Simulation summary

BeZn3Te4 (space group Cm) (+1% uniaxial strain along [001]) was studied in GGA-PBE, where its lattice constant a equals 14.85 Å, its lattice constant b equals 8.531 Å, its lattice constant c equals 7.481 Å, its density equals 5.339 g/cm³, its mean distance to the nearest neighbour equals 2.562 Å and its shortest distance from Zn to its first shell of neighbours equals 2.650 Å.

Within GGA-PBEsol, ScInAlN3 (space group Imm2) is found to have a lattice constant a of 3.101 Å, a lattice constant b of 4.470 Å, a lattice constant c of 9.302 Å, a density of 5.893 g/cm³, a mean distance to the nearest neighbour of 2.126 Å and a shortest distance from Sc to its first shell of neighbours of 2.141 Å.

Mg3SbAs (space group Cmme) (at 1.5 GPa) was studied in GGA-PBEsol, where its lattice constant a equals 8.596 Å, its lattice constant b equals 9.263 Å, its lattice constant c equals 6.304 Å, its density equals 3.567 g/cm³ and its mean distance to the nearest neighbour equals 2.677 Å.

Experiment gives Fe2HfSi2 (orthorhombic Fe2HfSi2 type, Pbcm) a = 7.445, b = 7.054, c = 5.057 Å (powder X-ray diffraction, on the paper's own axes). Within GGA-PBE, Fe2HfSi2 (space group Pbcm) (-3% biaxial strain in the (100) plane) is found to have a lattice constant a of 7.580 Å, a lattice constant b of 6.821 Å, a lattice constant c of 4.866 Å, a density of 9.144 g/cm³, a mean distance to the nearest neighbour of 2.369 Å and a shortest distance from Hf to its first shell of neighbours of 2.680 Å.

Within GGA-PBEsol, Au4InSn (space group C2) (+1.6% biaxial strain in the (001) plane) is found to have a lattice constant a of 8.846 Å, a lattice constant b of 4.997 Å, a lattice constant c of 6.328 Å, a density of 14.61 g/cm³, a mean distance to the nearest neighbour of 2.887 Å and a shortest distance from Au to its first shell of neighbours of 2.880 Å.

Experiment gives unstrained LiBO2 (phase not stated) a density of 2.18 g/cm³ (298 K, monoclinic). Experiment gives unstrained LiBO2 (γ, I-42d) a = 4.196, c = 6.511 Å (X-ray diffraction). LiBO2 (lithium metaborate) (space group I-42d) (-1% uniaxial strain along [001]) was studied in GGA-PBEsol, where its lattice constant a equals 4.207 Å, its lattice constant c equals 6.466 Å, its density equals 2.888 g/cm³, its mean distance to the nearest neighbour equals 1.602 Å, its shortest distance from O to its first shell of neighbours equals 1.485 Å and its longest distance from O to its first shell of neighbours equals 1.485 Å.

As measured, ZrCl4 (P2/c) has a = 6.361, b = 7.407, c = 6.256 Å (X-ray diffraction, on the paper's own axes). As measured, unstrained ZrCl4 (P2/c) has a density of 2.8 g/cm³ (specific gravity). ZrCl4 (zirconium tetrachloride) (space group P2/c) (-3.6% biaxial strain in the (001) plane) was studied in PBE+D3(BJ), where its lattice constant a equals 6.101 Å, its lattice constant b equals 7.140 Å, its lattice constant c equals 6.249 Å, its density equals 2.927 g/cm³, its mean distance to the nearest neighbour equals 2.394 Å and its shortest distance from Zr to its first shell of neighbours equals 2.323 Å.

Within GGA-PBEsol, PdAg3Cu2Sn2 (space group Pm) (+0.5% biaxial strain in the (100) plane) is found to have a lattice constant a of 4.877 Å, a lattice constant b of 4.569 Å, a lattice constant c of 5.892 Å, a density of 10.05 g/cm³, a mean distance to the nearest neighbour of 2.750 Å and a shortest distance from Pd to its first shell of neighbours of 2.697 Å.

HfSi3CGe3 (space group Pmm2) (-2% biaxial strain in the (100) plane) was studied in GGA-PBEsol, where its lattice constant a equals 3.928 Å, its lattice constant b equals 7.031 Å, its lattice constant c equals 5.450 Å, its density equals 5.435 g/cm³, its mean distance to the nearest neighbour equals 2.164 Å and its shortest distance from Hf to its first shell of neighbours equals 2.168 Å.

Experimentally, SnSe (Pnma) has a = 11.48, b = 4.15, c = 4.43 Å (orthorhombic Pnma layered, ceramic, 300 K, Pnma setting, XRD, on the paper's own axes) and a density of 6.18 g/cm³ (orthorhombic distorted rock salt, 300 K). alpha-SnSe (space group Pnma) was studied in rVV10, where its lattice constant a equals 11.89 Å, its lattice constant b equals 4.247 Å, its lattice constant c equals 4.575 Å, its density equals 5.682 g/cm³ and its mean distance to the nearest neighbour equals 2.816 Å.

Within GGA-PBE, In8N7As (space group Cm) (remark: doubtful: the k-mesh, or the interpolation on it, may be too coarse) is found to have a lattice constant a of 24.84 Å, a lattice constant b of 3.626 Å, a lattice constant c of 6.400 Å, a density of 6.503 g/cm³, a mean distance to the nearest neighbour of 2.212 Å and a β of the conventional cell of 104.8 °.

InGa4AlN6 (space group P3m1) (-1% uniaxial strain along [0001]) was studied in GGA-PBEsol, where its lattice constant a equals 3.229 Å, its lattice constant c equals 15.68 Å, its density equals 5.922 g/cm³, its mean distance to the nearest neighbour equals 1.937 Å, its shortest distance from Al to its first shell of neighbours equals 1.883 Å and its longest distance from Al to its first shell of neighbours equals 1.942 Å.

As measured, unstrained HfSiO4 (zircon type (hafnon), I41/amd) has a density of 6.97 g/cm³ (synthetic). HfSiO4 (hafnium silicate) (space group Cmmm) (-1.2% biaxial strain in the (100) plane) was studied in GGA-PBE, where its lattice constant a equals 6.413 Å, its lattice constant b equals 6.484 Å, its lattice constant c equals 2.936 Å, its density equals 7.361 g/cm³, its mean distance to the nearest neighbour equals 1.857 Å and its shortest distance from Si to its first shell of neighbours equals 1.788 Å.

Within GGA-PBEsol, Na6SiTe (space group Pmmm) is found to have a lattice constant a of 5.410 Å, a lattice constant b of 5.870 Å, a lattice constant c of 9.381 Å, a density of 1.637 g/cm³ and a mean distance to the nearest neighbour of 2.904 Å.

Within GGA-PBE, ZrSnSe4 (space group P-4m2) (at 1 GPa) is found to have a lattice constant a of 4.620 Å, a lattice constant c of 7.133 Å, a density of 5.735 g/cm³, a mean distance to the nearest neighbour of 2.678 Å, a shortest distance from Sn to its first shell of neighbours of 2.726 Å and a longest distance from Sn to its first shell of neighbours of 2.726 Å.

Within GGA-PBEsol, Ru2NiGe2Si (space group P3m1) is found to have a lattice constant a of 4.165 Å, a lattice constant c of 5.170 Å, a density of 9.281 g/cm³, a mean distance to the nearest neighbour of 2.499 Å, a shortest distance from Ge to its first shell of neighbours of 2.481 Å and a longest distance from Ge to its first shell of neighbours of 3.010 Å.

Mn2Os2O7 (space group Fd-3m) was studied in PBE+U, where its lattice constant a equals 10.10 Å.

In experiments on Ba4Ti2PtO10 (Cmce), a = 5.77, b = 13.33, c = 13.09 Å (on the paper's own axes). Within GGA-PBEsol, Ba4Ti2PtO10 (space group Cmce) (+1% uniaxial strain along [010]) is found to have a lattice constant a of 5.728 Å, a lattice constant b of 13.40 Å, a lattice constant c of 12.99 Å, a density of 6.661 g/cm³, a mean distance to the nearest neighbour of 2.113 Å and a shortest distance from O to its first shell of neighbours of 1.785 Å.

Within DFT-LDA, Cd2SSe (space group P4/mmm) (at 2 GPa) is found to have a lattice constant a of 3.841 Å, a lattice constant c of 5.438 Å, a density of 6.951 g/cm³ and a mean distance to the nearest neighbour of 2.716 Å.

Ni2GeSi (space group Pmc21) (+1.5% biaxial strain in the (001) plane) was studied in DFT-LDA, where its lattice constant a equals 3.446 Å, its lattice constant b equals 5.662 Å, its lattice constant c equals 5.067 Å, its density equals 7.327 g/cm³, its mean distance to the nearest neighbour equals 2.274 Å and its shortest distance from Ni to its first shell of neighbours equals 2.251 Å.

HfTiN2 (space group P4/mmm) (at 7.5 GPa) was studied in GGA-PBEsol, where its lattice constant a equals 3.068 Å, its lattice constant c equals 4.330 Å, its density equals 10.36 g/cm³, its mean distance to the nearest neighbour equals 2.165 Å, its shortest distance from Ti to its first shell of neighbours equals 2.165 Å and its longest distance from Ti to its first shell of neighbours equals 2.170 Å.

PtNi3Si4 (space group R3) (at 6 GPa) was studied in DFT-LDA, where its lattice constant a equals 6.415 Å, its lattice constant c equals 7.751 Å, its density equals 8.718 g/cm³, its mean distance to the nearest neighbour equals 2.326 Å, its shortest distance from Ni to its first shell of neighbours equals 2.304 Å and its longest distance from Ni to its first shell of neighbours equals 2.884 Å.

Si2GeSn (space group P-4m2) (-2% uniaxial strain along [001]) was studied in r²SCAN, where its lattice constant a equals 4.105 Å, its lattice constant c equals 5.685 Å, its density equals 4.290 g/cm³, its mean distance to the nearest neighbour equals 2.468 Å, its shortest distance from Sn to its first shell of neighbours equals 2.559 Å and its longest distance from Sn to its first shell of neighbours equals 2.559 Å.

W3GeSi5 (space group Cm) was studied in GGA-PBEsol, where its lattice constant a equals 8.511 Å, its lattice constant b equals 3.221 Å, its lattice constant c equals 9.670 Å, its density equals 10.35 g/cm³, its mean distance to the nearest neighbour equals 2.601 Å and its β of the conventional cell equals 112.2 °.

When SbSBr (Pnma) is measured, a = 8.178, b = 3.934, c = 9.7 Å (diffraction, on the paper's own axes) and the density is 4.94 g/cm³ (298 K, X-ray). Within PBE+D3(BJ), SbSBr (antimony sulfobromide) (space group Pnma) is found to have a lattice constant a of 8.185 Å, a lattice constant b of 3.930 Å, a lattice constant c of 9.728 Å, a density of 4.961 g/cm³ and a mean distance to the nearest neighbour of 2.656 Å.

Within PBE+D3(BJ), Zr2Br3Cl5 (space group P1) (-2% biaxial strain in the (001) plane) is found to have a lattice constant a of 6.183 Å, a lattice constant b of 6.362 Å, a lattice constant c of 7.759 Å, a density of 3.439 g/cm³, a mean distance to the nearest neighbour of 2.438 Å and a shortest distance from Zr to its first shell of neighbours of 2.327 Å.

Li14Mn2O9 (space group P-3) was studied in PBE+U, where its lattice constant a equals 5.885 Å and its lattice constant c equals 8.078 Å.

Within GGA-PBEsol, Sr2HfTiO6 (space group P4/mmm) (+0.5% uniaxial strain along [110]) is found to have a lattice constant a of 5.665 Å, a lattice constant c of 4.029 Å, a density of 6.390 g/cm³, a mean distance to the nearest neighbour of 2.143 Å, a shortest distance from Hf to its first shell of neighbours of 2.014 Å and a longest distance from Hf to its first shell of neighbours of 2.065 Å.

InGaNAs (space group R3m) (-2% biaxial strain in the (0001) plane) was studied in GGA-PBE, where its lattice constant a equals 3.736 Å, its lattice constant c equals 18.98 Å, its density equals 5.937 g/cm³, its mean distance to the nearest neighbour equals 2.143 Å, its shortest distance from As to its first shell of neighbours equals 2.393 Å and its longest distance from As to its first shell of neighbours equals 2.670 Å.

Within r²SCAN, HfZrSn2S8 (space group C2/m) is found to have a lattice constant a of 12.80 Å, a lattice constant b of 7.344 Å, a lattice constant c of 7.339 Å, a density of 4.461 g/cm³, a mean distance to the nearest neighbour of 2.552 Å and a β of the conventional cell of 124.5 °.

Within GGA-PBEsol, CuGa5Se8 (space group P-42m) (-1.2% uniaxial strain along [110]) is found to have a lattice constant a of 5.411 Å, a lattice constant c of 11.13 Å, a density of 5.321 g/cm³, a mean distance to the nearest neighbour of 2.412 Å, a shortest distance from Se to its first shell of neighbours of 2.393 Å and a longest distance from Se to its first shell of neighbours of 2.486 Å.

RuCoSnAl (space group P4mm) (+1% biaxial strain in the (001) plane) was studied in GGA-PBE, where its lattice constant a equals 3.131 Å, its lattice constant c equals 5.960 Å, its density equals 8.688 g/cm³, its mean distance to the nearest neighbour equals 2.640 Å, its shortest distance from Ru to its first shell of neighbours equals 2.629 Å and its longest distance from Ru to its first shell of neighbours equals 3.131 Å.